Calculated properties

Formula & Symmetry & System & Functional & Remark & Result & experimental value \\
\hline
TaS$_{2}$ (tantalum disulfide) & - & isolated sheet, +0.8% biaxial strain in its plane & DFT (LDA) & - & density of states within about 0.2 eV of the Fermi level 0.705 states/eV per atom & - \\
V$_{4}$Rb$_{2}$O$_{7}$ & P$\bar{3}$1m & - & PBE+U & - & volume 13.8 Å³ per atom & - \\
CrKAs$_{2}$S$_{7}$ & C2 & - & DFT-PBEsol & - & mean electron mass 0.39 electron masses & - \\
NbAlN2 & P-3m1 & +1.2% biaxial strain in the (0001) plane & MACE-MPA-0 (machine-learned potential) & - & energy relative to the unstrained cell 5.427 meV/atom; mean in-plane stress, positive in tension 7.117 GPa & - \\
B2 AuY & Pm$\bar{3}$m & - & DFT-PBEsol & - & elastic constant C44 37.56 GPa; Drude plasma energy (mean over directions) 5.378 eV; resistivity times mean free path, ρλ (mean over directions) 11.85 10⁻¹⁶ Ω m²; Poisson's ratio (Hill average) 0.348; longitudinal speed of sound in a polycrystal 3.626 km/s; transverse speed of sound in a polycrystal 1.751 km/s & - \\
cubic BaZrO3 & Pm-3m & - & DFT-PBE & - & theoretical smallest direct gap 3.442 eV & smallest direct gap 5.3 eV (cubic perovskite, Γ-Γ) \\
CaTa$_{2}$O$_{6}$ (calcium metatantalate) & P4$_{2}$/mnm & - & DFT-PBEsol & - & theoretical band gap 2.64 eV & CaTa2O6 (phase not stated): band gap 4.0 eV \\
AgMgBO3 & C2/c & on the lattice of NaMgBO3 & DFT-PBEsol & - & lowest optical phonon at the zone centre (negative if imaginary) -182.3 cm⁻¹; mean electronic relative permittivity 4.047; long-wavelength refractive index (mean over directions) 2.012 & - \\
HgSiN$_{2}$ & R3m & - & DFT-PBEsol & doubtful & density of states within about 0.2 eV of the Fermi level 0.075 states/eV per atom & - \\
AuCu3-type lanthanum tristannide & - & - & PET-OMat-S (machine-learned potential) & - & longitudinal speed of sound in a polycrystal 3.567 km/s; transverse speed of sound in a polycrystal 2.033 km/s; elastic Debye temperature 221.7 K & Debye temperature 205 K (calorimetric, experimental value quoted from Bucher et al.) \\
AlCu$_{3}$Ag & R3m & - & EAM (force field) & - & bulk modulus 107 GPa & - \\
ordered Sn$_{0.25}$Si$_{0.75}$O$_{2}$ & P3 & - & DFT-PBEsol & - & density 2.600 g/cm³; mean distance to the nearest neighbour 1.643 Å; lattice constant a 5.201 Å; lattice constant c 9.026 Å; mean distance from the Sn site to its 4 nearest neighbours 1.929 Å & - \\
FeCo & Cmm2 & +4.5% biaxial strain in the (010) plane & DFT-PBEsol & - & volume 11.4 Å³ per atom & unstrained FeCo (Pm-3m): volume 11.66 Å³/atom (diffraction) \\
ordered Sn$_{0.4}$Si$_{0.6}$ & Cm & +2% biaxial strain in the (001) plane & DFT (r2SCAN) & - & lattice constant a 14.00 Å; lattice constant b 4.225 Å; lattice constant c 10.22 Å; density 4.094 g/cm³; mean distance to the nearest neighbour 2.506 Å; shortest distance from Si to its first shell of neighbours 2.398 Å & - \\
SnIn$_{4}$Ag$_{5}$ & Cm & -1% biaxial strain in the (010) plane & DFT-PBEsol & doubtful & energy relative to the unstrained cell 0.777 meV/atom & - \\
InLu$_{3}$N$_{4}$ & I4/mmm & - & DFT (r2SCAN) & - & lowest optical phonon at the zone centre (negative if imaginary) 119.3 cm⁻¹ & - \\
ordered K$_{0.5}$Li$_{0.5}$TaO$_{3}$ & Pmm2 & - & DFT-PBEsol & doubtful & hole mass (harmonic mean over directions) 1.669 m_e & - \\
ZrSi$_{2}$O$_{6}$ & C222 & at 3 GPa & LAK & - & theoretical band gap 5.18 eV & - \\
ordered PbHg$_{2}$S$_{1.5}$Te$_{1.5}$ & P3m1 & - & DFT (r2SCAN) & doubtful: it includes the strain energy of another functional's geometry & energy of formation -0.24 eV per atom & - \\
MgSn$_{3}$O$_{4}$ & R3m & - & rev-vdW-DF2 & - & hole mass (harmonic mean over directions) 0.579 m_e & - \\
Al$_{4}$Ni$_{3}$ & C2/m & +2% uniaxial strain along [010] & DFT (r2SCAN) & - & density of states within about 0.2 eV of the Fermi level 0.473 states/eV per atom & - \\
CdPdHf$_{4}$ & C2/m & -1% uniaxial strain along [010] & DFT-PBE & - & longest distance from Cd to its first shell of neighbours 3.250 Å; mean transverse strain 0.342 % & - \\
BC8 tin & - & - & DFT-PBE & - & theoretical band gap 0.00 eV & Sn (α): band gap 0.0 eV (300 K, direct) \\
CuAu-ordered Ga$_{0.5}$Al$_{0.5}$N & - & - & DFT (r2SCAN) & - & energy of formation -1.13 eV per atom & - \\
Ga$_{9}$In$_{2}$YN$_{12}$ & P1 & -1.5% biaxial strain in the (010) plane & DFT-PBE & - & lattice constant a 6.228 Å; lattice constant b 6.710 Å; lattice constant c 8.411 Å; density 6.071 g/cm³; mean distance to the nearest neighbour 1.972 Å; shortest distance from In to its first shell of neighbours 2.097 Å & - \\
ordered Ba$_{0.5}$Sr$_{0.5}$TiO$_{3}$ & Amm2 & at 6 GPa & DFT-PBEsol & doubtful & hole mass (harmonic mean over directions) 1.125 m_e & - \\
Cu$_{5}$Ta & R$\bar{3}$c & - & MACE-MPA-0 (machine-learned potential) & - & volume 13.1 Å³ per atom & - \\
PbCdO$_{3}$ & Pm$\bar{3}$m & - & MACE-MPA-0 (machine-learned potential) & without LO-TO splitting & top optical phonon 712 cm⁻¹ & - \\
cubic lead titanate & - & - & DFT (r2SCAN) & - & Poisson's ratio (Hill average) 0.271; longitudinal speed of sound in a polycrystal 6.398 km/s; transverse speed of sound in a polycrystal 3.587 km/s; elastic Debye temperature 517.4 K & PbTiO3 (tetragonal perovskite, P4mm): Poisson's ratio 0.2; PbTiO3 (P4mm): Debye temperature 337 K (polycrystal, calorimetric, specific heat) \\
matlockite-type BaFCl & P4/nmm & - & PET-OMat-S (machine-learned potential) & - & shear modulus (Hill average) 18.04 GPa; Young's modulus (Hill average) 47.12 GPa; elastic constant C11 67.93 GPa; elastic constant C12 22.66 GPa; elastic constant C13 31.13 GPa; elastic constant C33 58.01 GPa & C11 71.9 GPa (sound velocities), C12 28.2 GPa (sound velocities), C13 31.9 GPa (sound velocities), C33 65.6 GPa (sound velocities) \\
Cd$_{2}$B$_{2}$O$_{5}$ (cadmium pyroborate) & P$\bar{1}$ & - & mBJ & - & mean electron mass 0.52 electron masses & - \\
Al7P3Sb4 & R3m & - & PW91 & - & energy of formation -0.33 eV per atom & - \\